Computed values

At the DFT (PBEsol) level, orthorhombic NaLi2O3 (Amm2, no. 38) shows a conduction-band effective mass of 0.80 mₑ. According to LDA+U, orthorhombic MnNiF4 (Cmmm, no. 65) has a maximum spin magnetic moment on a single atom of 4.524 Bohr magnetons. According to DFT (PBEsol), a two-dimensional structure of Sn2Ge2P2IBr (+0.75% in-plane biaxial strain) (remark: doubtful) has an ionization energy of 5.3 eV. According to DFT (PBE), monoclinic Ga2AlN3 (Cm, no. 8) has a density of 5.067 g/cm³, an average nearest-neighbour interatomic distance of 1.927 Å, an a-axis length of 5.510 Å, a lattice parameter b of 9.545 Å, a unit cell dimension c of 5.510 Å and an angle β between the conventional lattice vectors a and c of 109.5 degrees. At the DFT-LDA level, trigonal AlB5N4P2 (P3m1, no. 156) shows an average volume per atom of 10 A^3/atom. According to revPBE+SOC, cubic CsPbBr3 (Pm-3m, no. 221) (under 4.5 GPa pressure) (remark: doubtful: the gap is so narrow that the bands may be inverted) has a hole effective mass m_h* harmonically averaged over directions of 0.045 mₑ. In the lab, CsPbBr3 (Pnma) at ambient pressure shows a hole mass of 0.26 m_e (angle-resolved photoelectron spectroscopy). At the DFT (PBEsol) level, orthorhombic Ag3CuCo2Sn2 (Amm2, no. 38) (uniaxially strained by -1.5% along [100]) shows a net spin moment of 0.3 μ_B/atom. At the DFT (PBEsol) level, RbCuCrN2 (P-4m2) shows a net spin moment of 0.4 μ_B/atom. At the WC level, tetragonal MnFePt6 (P4/mmm, no. 123) shows a density of states within about 0.2 eV of the Fermi energy of 0.828 states/eV per atom, a degree of spin polarisation around E_F of 1.12 % and a maximum spin magnetic moment on a single atom of 3.657 Bohr magnetons. According to PBE+D3(BJ), monoclinic Ru2Cl3Br3 (Pm, no. 6) (under biaxial strain of +1% in the (001) plane) has an energy relative to the unstrained structure of 1.051 meV per atom and a half-trace of the in-plane stress tensor (compression negative) of 0.554 GPa. At the revPBE level, orthorhombic Ag3Cl2Br (Immm, no. 71) shows a minimum optical phonon frequency ω_min at the Γ point (imaginary modes negative) of 29.21 cm-1. At the SevenNet-0 (machine-learned potential) level, Au3Bi2 (P-3m1) (remark: without LO-TO splitting) shows a highest optical phonon frequency at Γ of 106 cm-1. At the rev-vdW-DF2 level, trigonal Ge2SeCTe5 (P3m1, no. 156) shows an enthalpy of formation of 0.5 eV atom⁻¹. At the DFT (PBEsol) level, layered hexagonal AlN (P63/mmc) (+2.4% uniaxial strain along [0001]) shows an orientationally averaged electronic relative permittivity ε_r,∞ of 4.711, a directionally averaged long-wavelength refractive index of 2.170 and an extraordinary minus ordinary refractive index of 0.146. Measurements on unstrained AlN (P63mc) find an electronic permittivity of 4.6. Measurements on unstrained AlN (phase not stated) find a refractive index of 2.2 (visible light). At the DFT (PBEsol) level, monoclinic AlGa3N3As (Cm, no. 8) shows an enthalpy of formation of -0.4 eV atom⁻¹. According to DFT (PBEsol), trigonal Si3Ge2Sn (P3m1, no. 156) (remark: doubtful: the gap is so narrow that the bands may be crossed or inverted) has a calculated VBM–CBM gap of 0.1 eV. At the DFT-LDA level, Fe2CoNi (P3m1) shows a calculated VBM–CBM gap of 0.0 eV. At the PBE+D3(BJ) level, SnNbS2Se2 (P3m1) (at 8 GPa) shows an a-axis length of 3.407 Å, a unit cell dimension c of 11.28 Å, a density of 6.349 g/cm³, an average nearest-neighbour interatomic distance of 2.544 Å, a min. Nb–1NN distance of 2.449 Å and a longest center-to-vertex distance in the Nb coordination polyhedron of 2.583 Å. According to rev-vdW-DF2, hexagonal GeC (P6_3/mmc, no. 194) has a density of 4.333 g/cm³, an average nearest-neighbour interatomic distance of 1.866 Å, an a-axis length of 3.232 Å, a unit cell dimension c of 7.172 Å and a Ge-site bond length averaged over the 3 nearest neighbours of 1.866 Å. According to DFT (PBEsol), tetragonal WMoO6 (P4cc, no. 103) (uniaxially strained by +0.75% along [001]) has an avg. transverse strain ε_T of -0.122 %. According to PBE+D3(BJ), rhombohedral Bi3SbTe6 (R3m, no. 160) (under biaxial strain of +1% in the (0001) plane) has an energy relative to the unstrained structure of 1.298 meV per atom and a half-trace of the in-plane stress tensor (compression negative) of 0.631 GPa. At the PET-OMat-S (machine-learned potential) level, rhombohedral Ru4GeSi3 (R3, no. 146) (under biaxial strain of -4.5% in the (0001) plane) shows an average volume per atom of 13 A^3/atom. According to DFT (PBEsol), cubic Cu2AuAl (F-43m, no. 216) has a calculated VBM–CBM gap of 0.0 eV. At the PBE+D3(BJ) level, trigonal Cd2Sn2S3Te (P3m1, no. 156) (constrained to the Cd2Zn2S3Te lattice) shows a density of states within about 0.2 eV of the Fermi energy of 0.402 states/eV per atom. According to DFT (PBE), Fe3Ir4Ni2Si3 (P-3m1) has a net spin moment of 0.9 μ_B/atom. According to rev-vdW-DF2, trigonal WSeTe (P-3m1, no. 164) (under biaxial strain of -1% in the (0001) plane) has a minimum optical phonon frequency ω_min at the Γ point (imaginary modes negative) of 22.80 cm-1. According to HSE06 hybrid DFT, HfTiCl8 (P2) (+3% uniaxial strain along [001]) has a calculated VBM–CBM gap of 3.6 eV. According to DFT (PBE), monoclinic W3MoSi8 (C2/m, no. 12) (under biaxial strain of +3% in the (010) plane) has a density of states within about 0.4 eV of the Fermi energy of 0.160 states/eV per atom. At the rev-vdW-DF2 level, FeWS3Se (P3m1) shows a net spin moment of 0.3 μ_B/atom. According to AM05, hexagonal PdNi (P-6m2, no. 187) (+2.25% biaxial strain in (10-10), no Poisson relaxation) has a density of states within about 0.2 eV of the Fermi energy of 2.016 states/eV per atom, an average Fermi velocity of 2.113 10⁵ m/s, a degree of spin polarisation around E_F of -82.48 %, a maximum spin magnetic moment on a single atom of 0.889 Bohr magnetons, an energy relative to the unstrained structure of 17.42 meV per atom and a half-trace of the in-plane stress tensor (compression negative) of 9.211 GPa. According to DFT (PBEsol), triclinic Si11GeN16 (P1, no. 1) (uniaxially strained by -2% along [001]) has an average volume per atom of 11 A^3/atom. According to SevenNet-0 (machine-learned potential), rhombohedral Nb2MnCoSb2 (R3m, no. 160) (uniaxially strained by +3% along [11-20]) has an average volume per atom of 18 A^3/atom.